DFT results

In experiments on AlSb (F-43m), the volume is 28.86 Å³/atom (diffraction). Within GGA-PBEsol, AlSb (F-43m) is found to have a V/N of 29.3 Å³/atom.
When unstrained Ge (Fd-3m) is measured, the volume is 22.63 Å³/atom (298 K, diffraction). hexagonal-diamond Ge (P6_3/mmc) (biaxial ε_∥ = +3.6%, (10-10) plane) was studied in GFN1-xTB (tight binding), where its V/N equals 25.5 Å³/atom.
Within SevenNet-l3i5 (machine-learned potential), rhombohedral Sc4Ti3O12 (R-3) is found to have a lowest optical phonon frequency at Γ (imaginary shown as negative) of 100.8 cm⁻¹.
In the lab, SiO2 (amorphous, fused quartz glass) shows a density of 2.2 g/cm³ (293 K). SiO2 (C2/m) was studied in GGA-PBEsol, where its D_calc equals 3.656 g/cm^3, its average nearest-neighbor distance equals 1.689 Å, its lattice parameter a equals 10.59 Å, its b-axis length equals 3.464 Å, its c-axis length equals 6.173 Å and its β (conventional cell) equals 105.5 degrees.
Within PET-MAD-S 1.6 (machine-learned potential), monoclinic HfZr5N6 (C2/m) is found to have an incompressibility of 209 GPa.
Within DFT-LDA, monoclinic ZrI4 (P2/c) (ε_[100] = +2.4%, uniaxial) is found to have a V/N of 38.6 Å³/atom.
Experimentally, unstrained Si3N4 (γ, spinel, Fd-3m) has a band gap of 5.05 eV. Within SCAN, willemite-II Si3N4 (biaxial ε_∥ = +1%, (001) plane) is found to have a calculated minimum direct band gap of 4.806 eV.
Within GGA-PBEsol, rhombohedral Zn2ScAl3O8 (R-3m) (biaxial ε_∥ = -0.8%, (0001) plane) is found to have a V/N of 10.0 Å³/atom.
Within GGA-PBE, a 2D form of WSe2 (cell parameters taken from WS2) is found to have an E_vac − E_CBM of 3.48 eV.
YSc2N3 (Immm) (-0.5% uniaxial strain along [100]) was studied in r²SCAN (remark: without LO-TO splitting), where its highest-frequency Γ mode without LO–TO splitting equals 560 cm⁻¹.
Within revPBE+SOC, rhombohedral Ba2LaTaO6 (R-3) is found to have a calculated energy gap of 3.64 eV.
Within PET-OMAD-S+D3(BJ) (machine-learned potential), monoclinic Ga6Te2Se3S (Cm) is found to have an isotropic shear modulus μ (Hill approximation) of 20.59 GPa, a Young's modulus E in the Hill approximation of 51.28 GPa, an isotropic Poisson ratio (VRH) of 0.245, a longitudinal sound velocity v_l (polycrystalline) of 3.378 km s⁻¹, a shear sound speed (polycrystalline) of 1.962 km s⁻¹ and an elastic-constant Debye temperature T_D of 223.5 K.
Experimentally, RuSi (P213) has a band gap of 0.26 eV (electrical transport). Within GW (G₀W₀@PBE), FeSi-type RuSi (P2_13) (remark: doubtful: the step to a band edge, which was taken from another method's bands, may not hold here) is found to have a calculated energy gap of 0.33 eV.
Within WC, rhombohedral BiRuLa2O6 (R3) (pressurized to 10 GPa) is found to have a N(E) within ~0.2 eV of E_F of 0.339 states/eV per atom, a spin polarisation near the Fermi level of -97.68 % and a maximum atom-resolved spin moment of 0.591 μB.
Within r²SCAN, Cu2ZnSnSe4 (I-42m) (+2.4% biaxial strain in the (001) plane) is found to have an out-of-plane strain ε_⊥ for the (001) orientation of -2.995 %.
Within r²SCAN, orthorhombic CoZr2O5 (Cmcm) is found to have a net spin moment of 0.38 μB per atom.
Within HSE06@PBE, tetragonal HfSnO4 (P-4m2) (pressurized to 5 GPa) is found to have a calculated energy gap of 3.51 eV.
Ga2AlN3 (P3m1) was studied in GGA-PBEsol, where its hole effective mass (harmonic mean over directions) equals 0.468 mₑ.
trigonal Cs3BiSbBr9 (P3m1) (ε_[1-100] = -1.2%, uniaxial) was studied in GGA-PBE, where its conduction-band effective mass equals 0.44 mₑ.
Within GFN1-xTB (tight binding), monoclinic HfGeSi4N8 (Pm) (ε_[010] = +1.5%, uniaxial) is found to have a V/N of 12.3 Å³/atom.
NbW3S3Se5 (Cm) was studied in GFN1-xTB (tight binding), where its V/N equals 17.8 Å³/atom.
hexagonal V5CoSb3 (P6_3/mcm) was studied in GGA-PBE, where its lattice parameter a equals 7.950 Å and its c-axis length equals 5.204 Å.
Within PET-OMat-S (machine-learned potential), tetragonal ordered HfVGe0.5Si0.5 (P4mm) is found to have an isotropic shear modulus μ (Hill approximation) of 62.37 GPa, a Young's modulus E in the Hill approximation of 165.3 GPa, a C11 of 194.1 GPa, a C12 of 175.1 GPa, a C13 of 94.73 GPa and a C33 of 301.6 GPa.
orthorhombic Hf2N2O (Cmc2_1) was studied in MACE-MPA-0 (machine-learned potential) (remark: doubtful: it relaxed to a cell whose proportions differ from the given one's by over 8%), where its V/N equals 17.5 Å³/atom.